Calculated properties

With MACE-MPA-0 (machine-learned potential), we obtain for KScCo2O6 (space group P4/mmm) (remark: without LO-TO splitting) a top zone-centre optical mode of 614 1/cm.
Calculations on In4ScAlN6 (space group P3m1) with PW91 yield a reciprocal of the direction-averaged inverse hole effective mass of 0.357 m_e.
With PBEsol, we obtain for YAlN2 (space group P3m1) a minimum optical phonon frequency ω_min at the Γ point (imaginary modes negative) of 58.59 1/cm.
In experiments on unstrained Si (Ia-3), the volume is 18.26 Å³/atom (diffraction). Calculations on BC8 Si (+2% equibiaxial strain in (001)) with RPBE yield a V/N of 19.4 Å³ per atom.